Calculated properties

DFT-HSE06 gives the magnesium zinc oxide MgZn2O3 (P3m1, trigonal) a theoretical smallest direct gap of 2.976 eV. In experiments on MgZn2O3 (alloy, P63mc), the band gap is 3.99 eV (film, optical transmission). DFT-PBEsol gives Sn (Cmce) a volume of 26 Å³/atom. When Sn (I41/amd) is measured, the volume is 27.05 Å³/atom (diffraction). DFT-PBEsol predicts that the iron aluminum silicide FeAl2Si (P63/mmc, hexagonal) (remark: without LO-TO splitting) has a highest zone-center phonon frequency of 412 cm-1. DFT-r2SCAN gives ordered TiCuSiAs0.5P0.5 (P4mm, tetragonal) a phonon-limited resistivity at 300 K of 24 μΩ cm. DFT-r2SCAN predicts that Mg2BiSbO6 (R-3, rhombohedral) has a static dielectric constant of 26. DFT-r2SCAN gives CaLa2Pd3 (P4/mmm) a volume of 24 Å³/atom. PET-OMat-S (machine-learned potential) predicts that ordered YHf0.75Zr0.25P (C2/m, monoclinic) has a lowest optical phonon at the zone centre (negative if imaginary) of 47.06 cm⁻¹. DFT (LDA) gives the lithium oxide LiO8 (Cm, monoclinic) (pressurized to 6 GPa) a volume of 8 Å³/atom. rVV10 gives ordered ZnSi0.5Ge0.5Se3 (R3, rhombohedral) (+0.75% uniaxial deformation along [0001]) an energy relative to the unstrained cell of 0.141 meV/atom and a uniaxial stress, positive in tension of 0.260 GPa. DFT (LDA) gives InGaS2Se (Cm, monoclinic) a theoretical band gap of 0.2 eV. DFT-PBEsol gives Ba2ScO3F (P4/nmm, tetragonal) (uniaxially strained by -2.4% along [001], zero transverse strain) an energy relative to the unstrained cell of 4.362 meV/atom and a uniaxial stress, positive in tension of -3.726 GPa. DFT-r2SCAN gives ordered Zn0.625Hg0.375S (P3m1, trigonal) a volume of 22 Å³/atom. DFT-PBEsol gives hexagonal Gd2O3 (P-3m1) (+1.12% shear strain between [1-100] and [0001]) a lowest optical phonon at the zone centre (negative if imaginary) of 103.0 cm⁻¹. HSE06@PBE gives Cs2AgInCl6 double perovskite (Fm-3m) (on the lattice of Cs2AgBiCl6) a theoretical smallest direct gap of 2.387 eV. DFT (LDA) predicts that ordered CuAlS1.5Te0.5 (C2, monoclinic) ((100)-plane biaxial strain: +1.5%) has an energy relative to the unstrained cell of 2.423 meV/atom and a mean in-plane stress, positive in tension of 1.295 GPa. Stillinger-Weber (force field) gives ordered Cd0.25Zn0.75Se0.5Te0.5 (Cm, monoclinic) ((001)-plane biaxial strain: +2.4%) (remark: without LO-TO splitting) a highest zone-center phonon frequency of 298 cm-1.